Simulation summary

Crystal & Symmetry & Case & lab value & Functional & Remark & Calculated band gap [eV] \\
\hline
Sr2Ag3In & Cm & at 3 GPa & - & HSE & - & 0.0 \\
GeBi₂Te₄ & #166 & - & band gap 0.18 eV & DD-RSH-CAM & - & 0.8 \\
tetrarooseveltite (bismuth orthoarsenate) & - & (110) biaxial strain, ε = -0.5% & - & r2SCAN0 & - & 5.4 \\
Rb2SeCl4IBr & I4mm & +1.2% biaxial strain in the (110) plane & - & r²SCAN & - & 2.0 \\
Ra₃Sr₃S₂O₄ & #2 & - & - & SCAN+rVV10 & - & 2.5 \\
scheelite-type lutetium vanadate & #88 & (110) biaxial strain, ε = -2.4% & unstrained LuVO4 (I41/amd): band gap 3.8 eV (single crystal) & TPSSh & - & 3.4 \\
LiNaAg₂I₄ & #121 & - & - & LDA & - & 2.1 \\
LiZnSBr & #156 & - & - & HSE & - & 3.6 \\
double perovskite tricalcium tungstate & - & (100) biaxial strain, ε = +1.2% & unstrained Ca3WO6 (P21/c): band gap 3.6 eV (powder, diffuse reflectance) & r²SCAN & - & 3.6 \\
β-magnesium pyrovanadate & - & - & - & DD-r2SCANH & - & 5.5 \\
CdS & R3m & +2.25% biaxial strain in the (0001) plane & unstrained CdS (hexagonal (greenockite)): band gap 2.42 eV (direct) & mBJ & - & 2.6 \\
hexagonal molybdenum monophosphide & - & [11-20]–[0001] shear strain: +3.6% & unstrained MoP (P-6m2): band gap 0 eV (a metal, no gap) & rSCAN & - & 0.0 \\
SnGeSe₄ & #12 & under biaxial strain of +1.5% in the (100) plane, other dimensions fixed & - & HSE06+D3(BJ) & - & 0.9 \\
NaInSeTe & #160 & - & - & vdW-DF-C09 & - & 0.3 \\
copper tantalum nitride (CuTaN₂) & #166 & - & band gap 1.5 eV (delafossite, powder, diffuse reflectance) & rSCAN & - & 0.5 \\
sodium nickel dioxide (NaNiO₂) & #14 & [100]–[010] shear strain: +4.5% & - & HSE12s & - & 2.5 \\
MoN2 & P-6m2 & at 8 GPa & - & vdW-DF-cx & - & 1.1 \\
LaIn₂Ge₂ & #164 & - & - & optB88-vdW & - & 0.0 \\
tungsten sulfide tetrachloride (WSCl₄) & #2 & at a pressure of 1.5 GPa & - & HISS & - & 3.1 \\
Pt₄Se₃S₅ & #156 & - & - & LDA & doubtful: the gap is so narrow that the bands may be crossed or inverted & 0.1 \\
copper(I) tetracyanoborate (CuBC₄N₄) & #215 & under biaxial strain of +2.4% in the (111) plane, other dimensions fixed & - & HSE & - & 4.8 \\
barium zinc oxide (BaZnO₂) & #63 & at a pressure of 15 GPa & - & GGA-PBEsol & - & 2.6 \\
HfSnGe₂O₈ & #65 & - & - & OFR2 & - & 2.0 \\
RbScGeCl6 & P312 & - & - & DSH & - & 6.3 \\
SrPdP & I41md & -1.5% uniaxial strain along [100], other dimensions held & - & HSE & - & 0.0 \\
Al₄SbPBi₂ & #82 & - & - & HSE & - & 1.2 \\
Ca4S3Se & P4/mmm & at 1.5 GPa & - & HISS & - & 3.6 \\
NaHS & P21/m & on the lattice of NaHSe & - & HSE & - & 4.0 \\
B3 beryllium monosulfide & - & under uniaxial strain of +1% in the [110] direction & unstrained BeS (F-43m): band gap 5.5 eV & GGA-PBEsol & - & 2.8 \\
Ag₂SiS₃ & #15 & - & - & AM05 & - & 0.9 \\
Al₂PSb & #26 & under biaxial strain of +1% in the (001) plane, other dimensions fixed & - & GGA-PBEsol & - & 0.7 \\
GaAl4BAs6 & Cm & - & - & GAM & - & 0.6 \\